* trigonal Pb₂CdS₂Se [P-3m1, No. 164]: rev-vdW-DF2 calculated bandgap energy 0.63 eV
* zinc blende ZnS [F-43m, No. 216]: HSEsol calculated bandgap energy 3.32 eV; vs expt.: band gap 3.84 eV (β, zincblende)
* rhombohedral ordered Ga₀.₇₅Al₀.₂₅As [R3m, No. 160]: HSE06 hybrid DFT calculated bandgap energy 1.60 eV; vs expt.: Ga0.75Al0.25As (alloy, F-43m): band gap 1.81 eV (film, 300 K, direct, reflectivity)
* Ru: DFT (PBE) calculated bandgap energy 0.00 eV; vs expt.: band gap 0 eV (hexagonal, a metal, no gap)
* GaP, (111) biaxial strain, ε = -1%: GW (G0W0 from PBEsol) calculated bandgap energy 1.98 eV; vs expt.: GaP (F-43m): band gap 2.3 eV (p-type)
* hexagonal Cu₃P [P6₃/mmc, No. 194]: PBE+D3 calculated bandgap energy 0.00 eV
* rock salt ScN, (001) biaxial strain, ε = -2.4%: DFT (PBEsol) calculated bandgap energy 0.00 eV; vs expt.: unstrained ScN (Fm-3m): band gap 0.9 eV
* ZnO [F-43m], +1% biaxial strain in the (001) plane: DFT (PBEsol) calculated bandgap energy 0.57 eV; vs expt.: unstrained ZnO (zinc blende, F-43m): band gap 3.27 eV
* NaCl: HSE06 hybrid DFT calculated bandgap energy 6.46 eV; vs expt.: band gap 8.5 eV (rock-salt, approximate)
* hexagonal LiBaAs [P-6m2, No. 187]: DFT-LDA calculated bandgap energy 0.56 eV
* tetragonal ordered AlP₀.₅Sb₀.₅ [P-4m2, No. 115], +1% strain applied along the [100] axis: PBEsol0 calculated bandgap energy 1.84 eV
* HAlO2 [Pmn21]: HSE06@PBE calculated bandgap energy 7.98 eV
* Ga2AlN3 [I-4m2], on the lattice of In2AlN3: GW (G0W0 from PBE) calculated bandgap energy 1.87 eV; vs expt.: Ga2AlN3 (alloy, P63mc): band gap 4.09 eV (film, photoluminescence peak)
* trigonal Hf₂N₂S [P-3m1, No. 164], external pressure of 6 GPa: WC calculated bandgap energy 0.80 eV
* tetragonal ordered InP₀.₅As₀.₅ [P-4m2, No. 115]: B3LYP calculated bandgap energy 1.18 eV
* zinc-blende BP [F-43m], at 6 GPa: HSE06 hybrid DFT calculated bandgap energy 1.96 eV; vs expt.: BP (F-43m) at ambient pressure: band gap 2.0 eV (300 K)
* AlN, (0001) biaxial strain, ε = -2.25%: HSE06@PBE calculated bandgap energy 5.94 eV; vs expt.: unstrained AlN (hexagonal, P63mc): band gap 6.0 eV
* trigonal Ta₂VTiC₂ [P3m1, No. 156]: optB88-vdW calculated bandgap energy 0.00 eV
* 2H-SiC [P63mc], at 4 GPa: DFT (PBE) calculated bandgap energy 2.27 eV; vs expt.: SiC (2H, P63mc) at ambient pressure: band gap 3.2 eV
* rock-salt ScS [Fm-3m], +2.4% uniaxial strain along [001]: DFT (PBEsol) calculated bandgap energy 0.00 eV; vs expt.: unstrained ScS (Fm-3m): band gap 0 eV (a metal, no gap)
* wurtzite ZnSe: RPBE calculated bandgap energy 1.47 eV; vs expt.: band gap 2.8 eV (wurtzite, 300 K, direct)
* BeTe [F-43m], +1% uniaxial strain along [111]: PW91 calculated bandgap energy 2.02 eV; vs expt.: unstrained BeTe (zincblende, F-43m): band gap 2.7 eV
* hexagonal AgAl₃ [P6₃/mmc, No. 194]: DFT (PBE) calculated bandgap energy 0.00 eV
* AlGaN2 [P-4m2]: HSE06@PBE calculated bandgap energy 4.06 eV